Calculated properties

We ran PET-OMat-S (machine-learned potential) on hexagonal HfNiGa [P-62m, #189] (biaxially strained by +3% in the (0001) plane, cell otherwise fixed) and found that its elastic strain energy is 24.83 meV/atom and its mean in-plane stress σ_∥ (positive = tensile) is 7.915 GPa.

We ran HSE06 on tetragonal Mo3C2 [P4/mbm, #127] and found that its calculated band gap E_g is 0.00 eV. In experiments on Mo3C2 (complex hexagonal, P63/mmc), the band gap is 0 eV (a metal, no gap).

We ran r2SCAN on orthorhombic SiCoGe [Pnma, #62] (uniaxial strain ∥ [010]: +2%) and found that its unit cell dimension a is 6.974 Å, its unit cell dimension b is 3.850 Å, its unit-cell parameter c is 6.307 Å, its volumetric mass density is 6.261 g cm⁻³, its average nearest-neighbour interatomic distance is 2.316 Å and its shortest Co–X distance (X in the first shell) is 2.275 Å.

We ran Stillinger-Weber (force field) on 6H-zinc sulfide [P63mc, #186] (-2% isotropic strain within the (10-10) plane) and found that its volume per atom is 19.5 Å3/atom. In experiments on unstrained ZnS (10-layer polytype, P63mc), the volume is 19.76 Å³/atom (diffraction).

We ran r2SCAN on orthorhombic ordered Na0.75Li0.25S [Amm2, #38] (remark: doubtful) and found that its CBM effective mass is 0.73 m_e.

When rhombohedral Ge13C3 [R3m, #160] is calculated with PBEsol, the volume per atom is 18.5 Å3/atom.

We ran LAK on monoclinic WN (tungsten mononitride) [C2/m, #12] and found that its DOS within ~0.2 eV of E_F is 0.181 states/eV per atom and its average v_F is 6.211 10⁵ m/s.

We ran r2SCAN+rVV10 on monoclinic WPt2S3Se3 [Cm, #8] and found that its volume per atom is 20.0 Å3/atom.

We ran r2SCAN on La2Ni2In [P4/mbm] (+3.6% biaxial strain in the (100) plane, other dimensions held) and found that its average nearest-neighbour interatomic distance is 2.812 Å, its shortest La–X distance (X in the first shell) is 3.045 Å and its maximum first-shell La–neighbour separation r_max is 3.072 Å.

When cubic LiHfPtGa [F-43m, #216] is calculated with HSE06+BSE, the median energy of optical transitions is 3.581 eV.

When tetragonal MgInAlTe4 [I-4, #82] is calculated with LDA, the formation energy from the elements is -0.50 eV/atom.

When tetragonal CdPb4Se5 [I4/mmm, #139] (fixed CdSn4Se5 cell) is calculated with HSE12s, the calculated band gap E_g is 0.57 eV.

We ran r2SCAN on rhombohedral NaZnF3 (sodium zinc fluoride) [R3c, #161] and found that its volume per atom is 11.9 Å3/atom. In experiments on NaZnF3 (Pnma), the volume is 11.72 Å³/atom (293 K, diffraction).

When trigonal MgLaNi2As2 [P-3m1, #164] is calculated with SCAN, the DOS within ~0.2 eV of E_F is 0.459 states/eV per atom.

When orthorhombic MnCoB2 [Pmc21, #26] (at a pressure of 4 GPa) is calculated with LDA (remark: doubtful), the E_MCA (positive: easy axis, negative: easy plane) is 0.002 meV/atom, the K_u is 0.039 MJ/m³ and the orbital magnetic moment μ_L of the most magnetic species is 0.003 Bohr magnetons.

We ran PBEsol on rhombohedral PbHg2ZnTe4 [R3m, #160] and found that its volume per atom is 35.3 Å3/atom.